Ta2V3CN4 (space group I4/mmm); PBEsol; calculated VBM–CBM gap 0.00 eV
GaAlN2 (space group R3m), +1% biaxial strain in the (0001) plane; PBE; calculated VBM–CBM gap 2.44 eV
Cs (space group Im-3m); PBE+D3(BJ); calculated VBM–CBM gap 0.00 eV; vs experimental value: band gap = 0 eV (bcc, a metal, no gap)
lithium manganese(II) phosphate (LiMnPO₄) (space group I4̄); HSE06; calculated VBM–CBM gap 4.93 eV
BaMnPAs (space group I4/mmm); PBEsol; calculated VBM–CBM gap 0.00 eV
Li2TaNbO6 (space group R-3), +2% biaxial strain in the (0001) plane; GLLB-SC; calculated VBM–CBM gap 5.24 eV
SnMoS4 (space group P-6m2); HSE06@PBE; calculated VBM–CBM gap 0.47 eV
Ga₄Al₂P₅As (space group Pmm2), uniaxial strain ∥ [010]: -1.5%, transverse dimensions constant; PBE0@PBE; calculated VBM–CBM gap 2.63 eV
PbSnO2Se (space group P4/mmm); r2SCAN; calculated VBM–CBM gap 0.00 eV
HfZrS₄, freestanding sheet, biaxial in-plane strain ε = +6%; PBEsol; calculated VBM–CBM gap 1.61 eV
TeSO₆ (space group R3̄), pressurized to 3 GPa; PBE; calculated VBM–CBM gap 1.52 eV
GeSi₅N₈ (space group Pm), ε_biax = +1% in the (001) plane; GFN1-xTB (tight binding); calculated VBM–CBM gap 3.81 eV
TaNiGeSi (space group Pm); PW91; calculated VBM–CBM gap 0.00 eV
InGaN₂ (space group P3m1); PBEsol (remark: doubtful: the gap is so narrow that the bands may be crossed or inverted); calculated VBM–CBM gap 0.08 eV; vs experimental value: In0.5Ga0.5N (alloy, wurtzite, P63mc): band gap = 1.75 eV (film, 295 K, optical absorption)
NbRe₃ (space group Cmmm); WC; calculated VBM–CBM gap 0.00 eV
CoNiBr₄, freestanding sheet, biaxial in-plane strain ε = +1.5%; LDA+U; calculated VBM–CBM gap 2.07 eV
BaCaHf₂O₆ (space group Pmm2), pressurized to 2 GPa; PBE0; calculated VBM–CBM gap 6.11 eV
Re₂FeCu (space group Pmm2), [001] axis strained uniaxially by -3.6%; PBE; calculated VBM–CBM gap 0.00 eV
GaScN₂ (space group Pmc2₁); SCAN; calculated VBM–CBM gap 2.71 eV
MoSeTe (space group P3̄m1), ε_biax = +2% in the (0001) plane; HSE06@PBE; calculated VBM–CBM gap 0.73 eV
rhombohedral potassium metaniobate; PBE0@PBE; calculated VBM–CBM gap 4.96 eV
Ca₃In₂As₄ (space group Pnnm), ε_biax = +3% in the (010) plane; PBEsol (remark: doubtful: the gap is so narrow that the bands may be crossed or inverted); calculated VBM–CBM gap 0.05 eV
Al₂NP (space group P3m1), in the Ga₂NP lattice; HSE06; calculated VBM–CBM gap 0.47 eV
NiAg₂Al₃ (space group P4/mmm); PBE; calculated VBM–CBM gap 0.00 eV